First-principles data

Crystal; Space group; Theory; Volume [Å^3/atom]; experiment
TiO2-II; Pbcn; PBEsol; 10; TiO2 (P42/mnm): volume 10.40 Å³/atom (diffraction)
SnNi2Zr; No. 225; PBEsol; 15; volume 15.45 Å³/atom (diffraction)